Computed values

Crystal; Space group; System; Functional; Remark; Result; lab value
Sc3NiPtCu3; P-62c; -; PET-OMat-S (machine-learned potential); -; "G_VRH 34.65 GPa; Young's modulus (Voigt–Reuss–Hill average) 93.18 GPa; maximum zone-centre vibrational frequency of the computational cell 288.3 cm-1; formation energy referenced to the P-62m phases of Sc3Ni2Cu3 and Sc3Pt2Cu3 9.346 meV/atom; ν_H 0.345; speed of sound (longitudinal, polycrystalline) 4.498 km s⁻¹"; -
tetragonal BaGa3Al; I4mm; -; DFT-r2SCAN; -; volume per atom 22.7 Å3/atom; -
monoclinic Ti2Mo4Si5; C2/c; -; SG4; -; average DOS within approximately ±0.4 eV of the Fermi level 0.637 states/eV per atom; -
2H-AgNiO2; P63/mmc; -; DFT-r2SCAN; -; "average DOS within approximately ±0.4 eV of the Fermi level 0.398 states/eV per atom; spin polarisation near the Fermi level 99.57 %; maximum spin magnetic moment on a single atom 1.001 μ_B"; AgNiO2 (2H hexagonal, charge-ordered sqrt3 x sqrt3 cell, P6322): ordered moment = 1.522 μB (for Ni, 4 K, neutron powder diffraction)
Y5PtAu4; P4/mmm; (101) surface, 13.9 Å film; DFT-PBEsol; -; surface formation energy 1.37 J m⁻²; -
rhombohedral MnPt3O8; R-3m; sheet, 1 layer; DFT-HSE06; not the ground state; magnetization M 0.25 μ_B/atom; -
(101) tetragonal Rb2TeBr4I2 surface; I4/m; 12.7 Å film; r2SCAN+rVV10; -; E_vac − E_VBM 6.05 eV; -
rhombohedral ScCrAs2; R-3m; -; LDA+SOC; -; "average DOS within approximately ±0.2 eV of the Fermi level 0.284 states/eV per atom; maximum spin magnetic moment on a single atom 2.672 μ_B; largest single-atom μ_orb (magnitude) 0.002 μ_B"; -
rhombohedral BaRhCu2; R3m; Sr replacing Ba (Sr_Ba), 1 in 8; DFT-PBEsol; -; average DOS within approximately ±0.4 eV of the Fermi level 0.575 states/eV per atom; -
monoclinic ZrPtSSe3; Pm; neutral antisite S on the Pt sublattice (S_Pt), 24-atom cell, from the pure elements; rVV10; -; formation energy 2.02 eV; -
tI32-BaGe3; -; -; MS-PBEl; doubtful: it includes the strain energy of another functional's geometry; E_form -0.34 eV atom⁻¹; -
(100) orthorhombic CoCrAs2 surface; Pmn21; 10.4 Å film; DFT-PBEsol; -; "mean distance to the closest neighbouring atom 2.319 angstrom; distance between the top and bottom atomic planes of the slab 8.725 angstrom; minimum interatomic distance 2.209 angstrom"; -
monoclinic Ge2SbTe3; P21/m; -; HISS+SOC; -; calculated electronic band gap 0.00 eV; -
Ir5Cu2; Immm; -; PET-OMAD-S (machine-learned potential); -; compression modulus 294 GPa; -
tetragonal ZrMnPt2; I4/mmm; -; DFT-HSE06; -; calculated electronic band gap 0.00 eV; -
cubic ZrTaV4; F-43m; -; optB88-vdW; -; average DOS within approximately ±0.4 eV of the Fermi level 1.563 states/eV per atom; -
(100) tetragonal Rb2CdSnTe4 surface; I-42m; 13.1 Å film; DFT-r2SCAN; -; electron affinity (EA) 4.08 eV; -
tetragonal Sc5HfCu4; P4/mmm; -; BEEF-vdW; -; average DOS within approximately ±0.4 eV of the Fermi level 0.998 states/eV per atom; -
trigonal Hf2SnS3Se3; P3m1; neutral antisite Se on the S sublattice (Se_S) (site 1 of 3), 63-atom cell, from the pure elements; SCAN+rVV10; doubtful: it includes the strain energy of another functional's geometry; formation energy 0.54 eV; -
wurtzite InAs; P63mc; -; optPBE-vdW; -; calculated ε(lowest unoccupied) − ε(highest occupied) 0.000 eV; -
rock-salt PbSe; -; Hf replacing Pb (Hf_Pb), 12.5% Hf; DFT-r2SCAN; -; "a 6.180 angstrom; mean dopant–neighbour distance over the 6 closest atoms 2.721 angstrom; volume change per atom -0.200 %"; -
tetragonal Pt2Al; I4/mmm; neutral O at an interstitial site (O_i), 27-atom cell, Al-rich; SevenNet-l3i5 (machine-learned potential); -; formation energy 0.34 eV; -
(100) tetragonal Mn2ZrGe2 surface; I4/mmm; 7.5 Å film; DFT-r2SCAN; -; "mean distance to the closest neighbouring atom 2.549 angstrom; distance between the top and bottom atomic planes of the slab 6.348 angstrom; minimum interatomic distance 2.426 angstrom"; -
orthorhombic AgBi3O4Br2; Amm2; Sn replacing Bi (Sn_Bi) (site 2 of 3), 1 in 9; DFT-r2SCAN; -; ΔE_sub 0.49 eV; -
KGeVCl6; P312; (11-20) surface, 6.5 Å film; DFT-PBEsol; -; electron affinity (EA) 4.56 eV; -
(100) tetragonal BaCrS2 surface; P4/nmm; 11.4 Å film; DFT-PBEsol; -; "average DOS within approximately ±0.2 eV of the Fermi level 0.304 states/eV per atom; spin polarisation near the Fermi level 77.96 %; maximum spin magnetic moment on a single atom 3.399 μ_B"; -
fergusonite YNbO4; -; P replacing O (P_O) (3-fold site), 1 in 16; DFT-HSE06; -; "a 7.193 angstrom; unit-cell parameter b 11.27 angstrom; length of lattice vector c 5.176 angstrom; ⟨d_NN⟩ at the dopant site 2.407 angstrom; volume change per atom 5.081 %"; -
(001) monoclinic LaSbO4 surface; C2/c; 10.2 Å film; PBEsol+D3(BJ); -; E_vac − E_VBM 5.66 eV; -
Ti2GaN; P63/mmc; Nb substituting for Ga, 1 in 8; DFT-r2SCAN; -; ΔE_sub 1.30 eV; -
orthorhombic BaMgBi2O5; Immm; -; DFT-PBEsol; -; "hole effective mass (harmonic mean over directions) 0.850 m₀; maximum zone-centre vibrational frequency of the computational cell 767.6 cm-1"; -
trigonal Sc3Ni8In; P3m1; -; r2SCAN+rVV10; -; average DOS within approximately ±0.4 eV of the Fermi level 0.793 states/eV per atom; -
trirutile ZnTa2O6; -; -; DFT-HSE06; -; "calculated largest energy gap near the Fermi level 4.421 eV; calculated ε(lowest unoccupied) − ε(highest occupied) 4.421 eV"; ZnTa2O6 (Pbcn): band gap = 4.36 eV